Simulation summary

ordered GeS0.25Se0.5Te0.25 (space group No. 65) by DFT (PBEsol) -> modulus of rigidity (Hill average) 47.14 GPa, Hill-averaged Young's modulus 113.7 GPa, Poisson's ratio νH in the Hill approximation 0.205, polycrystalline longitudinal sound velocity 4.692 km s⁻¹, transverse sound velocity vt of the polycrystalline aggregate 2.857 km s⁻¹, Debye temperature from elastic constants 336.1 K
TiNbSe4 (space group No. 10), -1% biaxial strain in the (001) plane by rVV10 -> volume 22 Å³/atom
CaCO3 (space group No. 44) by DSH -> calculated Eg 9.0 eV
RuRhGa2 (space group P4/mmm) by BEEF-vdW -> average DOS within approximately ±0.2 eV of the Fermi level 0.383 states/eV per atom, avg. Fermi velocity vF 5.758 10⁵ m/s, modulus of rigidity (Hill average) 86.34 GPa, Hill-averaged Young's modulus 224.3 GPa, c11 298.9 GPa, c12 127.2 GPa
LiCu6In (space group No. 187) by DFT (PBEsol) -> K0 118 GPa
ordered PtS0.5Se0.5 (space group No. 115), -2% uniaxial strain along [110] by hybrid DFT (HSE06) -> volume 20 Å³/atom
alpha-Sn (space group Fd-3m) by GFN1-xTB (tight binding) -> volume 34 Å³/atom [experiment: volume 34.19 Å³/atom (diffraction)]
La3Zn2Ge (space group No. 65) by DFT (r2SCAN) -> average DOS within approximately ±0.2 eV of the Fermi level 0.775 states/eV per atom, ħω_p (directional average) 2.750 eV, bulk resistivity × MFP, directional mean 21.91 10⁻¹⁶ Ω m²
CaCdOTe (space group No. 186) by MACE-MPA-0+D3(BJ) (machine-learned potential) -> volume 23 Å³/atom
rhombohedral V2O3, -3% biaxial strain in the (10-10) plane by hybrid DFT (HSE06) -> net spin moment 0.8 μB per atom
Ba2LaRuO6 (space group No. 148), +2% uniaxial strain along [0001] by DFT (PBEsol) (remark: not the ground state) -> maximum site-projected spin moment 1.669 μ_B, strain energy Es 1.752 meV per atom, stress along the uniaxial loading direction (positive for tension) 1.720 GPa [experiment: unstrained Ba2LaRuO6 (P-1): ordered moment 1.96 μB (powder, for Ru, neutron diffraction)]
BaCaCdP2 (space group No. 36) by DFT (r2SCAN) -> volumetric mass density 4.387 g/cc, ⟨dNN⟩ 2.813 Å, unit cell dimension a 4.343 Å, length of lattice vector b 17.44 Å, cell parameter along the c axis 7.033 Å, average P-site bond length (first coordination sphere) 2.936 Å
ordered Al0.25In0.75P0.75Sb0.25 (space group No. 6), +2.4% uniaxial strain along [100], other dimensions held by DFT (PBEsol) -> minimum optical phonon frequency ω_min at the Γ point (imaginary modes negative) 44.94 cm-1
ordered Zr0.5Ti0.5W2Mo3 (space group No. 12), on the lattice of ZrTiV4Mo6 by PET-OMat-S (machine-learned potential) -> minimum optical phonon frequency ω_min at the Γ point (imaginary modes negative) 129.0 cm-1
KYIn2I2Cl4 (space group No. 1) by PET-OMAD-S (machine-learned potential) -> K0 9 GPa
Mg2TaN3 (space group No. 36) by DFT (r2SCAN) (remark: without LO-TO splitting) -> ω_max(Γ) 861 cm-1
RbSnSb (space group R3m) by MVS -> calculated Eg 1.0 eV
ordered GeSe0.25Te0.75 (space group No. 65) by DFT (PBEsol) (remark: without LO-TO splitting) -> ω_max(Γ) 177 cm-1
SnO (space group Pmn21), +2.4% shear strain between [100] and [001] by DD-RSH-CAM -> calculated Eg 2.4 eV [experiment: unstrained SnO (P4/nmm): band gap 0.7 eV (indirect, approximate)]
Ra2SrHf2O7 (space group No. 139), on the lattice of Ba2SrHf2O7 by MS2 -> calculated Eg 3.9 eV
Gd3ScC (space group No. 221) by hybrid DFT (HSE06) -> ΔEf 0.0 eV atom⁻¹
α-Pt2Si by DFT (PBEsol) -> bulk resistivity at room temperature 4 μΩ cm [experiment: Pt2Si (I4/mmm): resistivity 35.2 μΩ cm (film, 295 K, four-point probe)]
2H-TaS2 (space group P63/mmc), +3% uniaxial strain along [11-20] by r2SCAN+D3(BJ)-ATM -> volume 20 Å³/atom [experiment: unstrained TaS2 (P63/mmc): volume 19.18 Å³/atom (diffraction)]
ordered GaP0.5As0.375Sb0.125 (space group No. 156) by hybrid DFT (HSE06) -> calculated direct band gap 0.429 eV, hole effective mass mh* harmonically averaged over directions 0.223 m0
zinc blende CdTe by r2SCAN+rVV10 -> volume 35 Å³/atom [experiment: volume 34.01 Å³/atom (diffraction)]
Co2AlGe2 (space group No. 164), +1% biaxial strain in the (0001) plane by PET-OMat-S (machine-learned potential) (remark: without LO-TO splitting) -> ω_max(Γ) 328 cm-1
Hg7S5Se2 (space group R3m) by DFT (PBEsol) -> minimum optical phonon frequency ω_min at the Γ point (imaginary modes negative) 14.75 cm-1, mean phonon thermal conductivity κph at a temperature of 300 K 0.837 W/mK, basal-plane (⊥ c) lattice thermal conductivity at T = 300 K 0.801 W/mK, orientation-averaged phonon thermal conductivity at 300 K for isotopically pure material 0.839 W/mK
MgRhZn (space group No. 107) by HISS -> calculated Eg 0.0 eV
R-Nb2O5 (space group No. 12) by AK13 -> calculated Eg 2.7 eV [experiment: Nb2O5 (orthorhombic, Pbam): band gap 3.5 eV]
ordered Ba0.75Sr0.25 (space group No. 65) by r2SCAN+SOC (remark: doubtful) -> avg. Fermi velocity vF 2.786 10⁵ m/s
Sr2ThLi2Te5 (space group No. 12) by SevenNet-l3i5 (machine-learned potential) -> volume 33 Å³/atom
CdSb2 (space group No. 98), -0.75% biaxial strain in the (110) plane by hybrid DFT (HSE06) -> calculated Eg 0.4 eV